At the SevenNet-l3i5 (machine-learned potential) level, Pd$_{5}$AgV$_{2}$ in I4/mmm (remark: not the ground state) shows a bulk modulus of 162 GPa.
At the HSE06 level, Mg$_{3}$V$_{2}$O$_{8}$ (magnesium orthovanadate) in Cmce (-1% (001) biaxial strain) shows a computed lowest direct bandgap of 5.143 eV, a strain-induced change in total energy of 1.596 meV per atom and an avg. in-plane stress (+ = tension) of -2.366 GPa. In experiments on unstrained Mg3V2O8 (Cmce), the optical gap is 3.85 eV (fundamental absorption boundary, optical absorption).
According to PBEsol, CdSc2O in R3m has a mean atomic volume of 16.2 Å³ per atom.
According to PBEsol, ordered Ba$_{0.25}$Ca$_{0.75}$Se in P6$_{3}$/mmc has an elastic-constant Debye temperature T$_{D}$ of 286.9 K.
At the PET-OMAD-S (machine-learned potential) level, Mg4Al in Immm shows a mean atomic volume of 21.0 Å³ per atom.
According to MACE-MPA-0 (machine-learned potential), Cu2FeCl4 in I-42m has an elastic-constant Debye temperature T$_{D}$ of 181.2 K.
According to optB88-vdW, ScSnSbTe4 in R3m (-2% uniaxial strain along [0001]) has a strain-induced change in total energy of 1.754 meV per atom and a uniaxial stress σ (positive in tension) of -0.840 GPa.
According to r2SCAN, Sn$_{3}$FeMn$_{2}$ in Cmmm has a computed E$_{g}$ of 0.00 eV.
At the r2SCAN level, CuPt2Si in C2/m shows a mean atomic volume of 13.6 Å³ per atom.
According to r2SCAN, Al$_{2}$B$_{3}$N$_{5}$ in R3m (-2.25% (0001) biaxial strain) has an a of 2.725 angstrom, a c of 34.40 angstrom, a crystal density of 3.522 g/cm³, a mean distance to the closest neighbouring atom of 1.612 angstrom, a minimum first-shell distance around B of 1.520 angstrom and a first-shell B bond distance (max.) of 1.662 angstrom.
According to optB88-vdW, PtTiSSe$_{3}$ in Pm (+1.5% (100) biaxial strain) has a computed E$_{g}$ of 0.00 eV.
At the r2SCAN level, CaGeIn$_{4}$Se$_{8}$ in R3m (lattice parameters set to CaGeIn$_{4}$S$_{8}$ values) (remark: doubtful: a control may not isolate what it is meant to, or may not be quite as described) shows a mean distance to the closest neighbouring atom of 2.599 angstrom and an average nearest-neighbor distance at the 4-coordinate Se site of 2.740 angstrom.
According to r2SCAN, SnMg$_{2}$Cs$_{2}$Te$_{4}$ in C2/m has an average nearest-neighbor distance at the 4-coordinate Mg site of 2.824 angstrom.
At the vdW-DF3-opt2 level, SnP3 in Pmm2 (remark: doubtful) shows an average electron speed at the Fermi level of 5.526 10⁵ m/s.
At the SevenNet-l3i5 (machine-learned potential) level, TiVC in I41md (remark: doubtful: it relaxed to a cell whose proportions differ from the given one's by over 8%) shows a mean atomic volume of 12.2 Å³ per atom.
At the PET-OMat-S (machine-learned potential) level, ZnCdMg$_{2}$Te$_{4}$ in P3m1 shows a Voigt–Reuss–Hill shear modulus of 13.90 GPa, a Young's modulus (Voigt–Reuss–Hill average) of 36.92 GPa, a stiffness matrix element C11 of 55.32 GPa, a stiffness matrix element C12 of 29.17 GPa, a stiffness matrix element C13 of 21.66 GPa and a stiffness matrix element C33 of 66.61 GPa.
According to MACE-MPA-0 (machine-learned potential), Al$_{3}$Ga$_{4}$Ba$_{4}$Si in I$\bar{4}$2m has an E$_{f}$ of -0.35 eV/atom.
At the r2SCAN+D3(BJ) level, AgKSe in P4/nmm (shear strain of +1.8% between the [001] and [110] directions) shows a computed E$_{g}$ of 0.98 eV.
According to PET-OMAD-S (machine-learned potential), θ-Al2Cu in I4/mcm has a Voigt–Reuss–Hill shear modulus of 35.33 GPa, a Young's modulus (Voigt–Reuss–Hill average) of 94.94 GPa, a stiffness matrix element C11 of 150.9 GPa, a stiffness matrix element C12 of 76.36 GPa, a stiffness matrix element C13 of 75.62 GPa and a stiffness matrix element C33 of 154.9 GPa. Experiment gives it a shear modulus of 41.4 GPa (4.2 K, ultrasonic pulse-echo) and a Young's modulus of 105 GPa (body-centred tetragonal).
According to HSE06, Zn$_{3}$Ge$_{5}$ in R$\bar{3}$m (remark: doubtful) has a N(E) within ~0.2 eV of E$_{F}$ of 0.381 states/eV per atom.
At the PET-OMAD-S (machine-learned potential) level, Pb$_{2}$SnSiO$_{8}$ in C2/m shows a bulk modulus of 165 GPa.
At the PET-OMAD-S (machine-learned potential) level, Cu$_{4}$Ni in I4/m (+1.2% (001) biaxial strain) shows a mean atomic volume of 11.1 Å³ per atom.
At the PET-OMat-S (machine-learned potential) level, Fe$_{4}$TiS$_{4}$ in I4/m shows a stiffness matrix element C44 of 25.56 GPa, a highest zone-center phonon frequency of the computed cell of 365.4 cm⁻¹, a ΔE$_{mix}$ vs. I4/m Ti$_{5}$S$_{4}$ and I4/m Fe$_{5}$S$_{4}$ of 39.58 meV per atom, a Poisson's ratio (Voigt–Reuss–Hill average) of 0.333, a polycrystalline longitudinal sound velocity of 4.843 km/s and a transverse acoustic velocity v$_{T}$ in polycrystalline form of 2.422 km/s.
According to r2SCAN, Cu$_{5}$Ni in C2/m has a mean atomic volume of 11.2 Å³ per atom.
At the r2SCAN level, wolframite-type scandium niobate (+2% uniaxial deformation along [001]) shows an a of 4.776 angstrom, a b-axis lattice constant of 5.674 angstrom, a c of 5.195 angstrom, a crystal density of 4.763 g/cm³, a mean distance to the closest neighbouring atom of 1.949 angstrom and a minimum first-shell distance around O of 1.883 angstrom.
At the PBEsol level, Cu4TiTe2S2 in Fmm2 shows a Voigt–Reuss–Hill shear modulus of 33.30 GPa, a Young's modulus (Voigt–Reuss–Hill average) of 86.91 GPa, a highest zone-center phonon frequency of the computed cell of 386.3 cm⁻¹, a ΔE$_{mix}$ vs. I$\bar{4}$2m Cu$_{4}$TiS$_{4}$ and I$\bar{4}$2m Cu$_{4}$TiTe$_{4}$ of 38.95 meV per atom, a Poisson's ratio (Voigt–Reuss–Hill average) of 0.305 and a polycrystalline longitudinal sound velocity of 4.513 km/s.
At the vdW-DF-cx level, Ag$_{2}$LaSrGe$_{2}$ in P$\bar{3}$m1 (remark: doubtful: it relaxed to a cell whose proportions differ from the given one's by over 8%) shows a N(E) within ~0.2 eV of E$_{F}$ of 0.606 states/eV per atom.
According to HISS, Al$_{4}$In$_{4}$NAs$_{7}$ in R3m (at a pressure of 3 GPa) has a computed lowest direct bandgap of 0.376 eV.
According to HISS, HgBeGeSe$_{4}$ in I$\bar{4}$ has a stiffness matrix element C13 of 37.93 GPa, a stiffness matrix element C33 of 70.23 GPa, a stiffness matrix element C44 of 36.59 GPa, a Poisson's ratio (Voigt–Reuss–Hill average) of 0.261, a polycrystalline longitudinal sound velocity of 3.736 km/s and a transverse acoustic velocity v$_{T}$ in polycrystalline form of 2.126 km/s.
At the r2SCAN level, MgIn$_{2}$Se$_{4}$ (magnesium indium selenide) in I$\bar{4}$2m shows a lowest optical-branch frequency at the BZ center (negative for an imaginary mode) of 65.60 cm⁻¹, an orientation-averaged phonon thermal conductivity at 300 K of 5.875 W/m·K, a lattice thermal conductivity perpendicular to the c axis at 300 K of 6.458 W/m·K, a lattice contribution to the c-axis thermal conductivity at 300 K of 4.708 W/m·K and an average κ$_{L}$ at 300 K (isotopically pure) of 5.986 W/m·K.
At the LDA level, Ta4Nb3Ti in P4/mmm (remark: doubtful: it includes the strain energy of another functional's geometry) shows an E$_{f}$ of 0.05 eV/atom.
At the PBEsol level, Mg$_{2}$Cd$_{2}$SeTe$_{3}$ in P3m1 shows a conduction-band effective mass of 0.11 m_e.